First-principles data

compound & symmetry & case & functional & result & experiment \\
\hline
TiOsFeAl intermetallic & F-43m, #216 & +2.4% biaxial strain parallel to (001) & PBEsol & cell volume per atom 13.4 A^3/atom & - \\
molybdenum zinc carbide (Mo2ZnC) & R-3m, #166 & constrained to the Cr2ZnC lattice & PBEsol & DOS near E_F (about ±0.2 eV) 0.546 states/eV per atom; average Fermi velocity 4.647 10⁵ m/s & - \\
tin germanide (SnGe11) & C222, #21 & -1.5% biaxial strain parallel to (010) & GFN1-xTB (tight binding) & DOS near E_F (about ±0.4 eV) 0.069 states/eV per atom; strain energy 3.836 meV atom⁻¹; average in-plane normal stress (+ tensile, − compressive) -1.650 GPa & - \\
strontium lead selenide (Sr4PbSe5) & I4/mmm, #139 & - & SevenNet-l3i5 (machine-learned potential) & cell volume per atom 31.1 A^3/atom & - \\
URhAl intermetallic & P-62m, #189 & - & HSE06 & magnetic moment per atom 0.75 μB per atom & net moment = 0.35 μB/atom (at 2 K, by magnetometry, on a single crystal) \\
Mg2Au10AlGa intermetallic & P-4m2, #115 & - & r2SCAN & DOS near E_F (about ±0.4 eV) 0.289 states/eV per atom & - \\
Tl3AgH4 & Imm2 & on the lattice of Cs3AgH4 & PBEsol & harmonic average of the effective mass of holes over crystal directions 0.484 m_e & - \\
palladium diselenide & Pa-3, #205 & - & r2SCAN & DOS near E_F (about ±0.4 eV) 0.542 states/eV per atom & - \\
LaGeTe3 & P-31m, #162 & - & MACE-MPA-0+D3(BJ) (machine-learned potential) & lowest ω_opt(Γ) (< 0 if imaginary) 19.86 cm-1 & - \\
Mo3Mg intermetallic & Pm-3n, #223 & - & PBEsol & K_0 203 GPa & - \\
yttrium iridium oxide (Y6IrO12) & R-3, #148 & - & r2SCAN & harmonic average of the effective mass of holes over crystal directions 2.905 m_e; max. atomic spin moment m_s 1.671 μB & - \\
IrNi5 & P-62m & - & LDA & DOS near E_F (about ±0.2 eV) 1.712 states/eV per atom; spin polarization ratio near the Fermi energy -40.46 %; max. atomic spin moment m_s 0.657 μB; MAE (positive for easy axis) 0.519 meV atom⁻¹; E_MCA/V (easy axis positive) 7.709 MJ/m³; element-resolved orbital moment for the most magnetic element -0.010 μB & - \\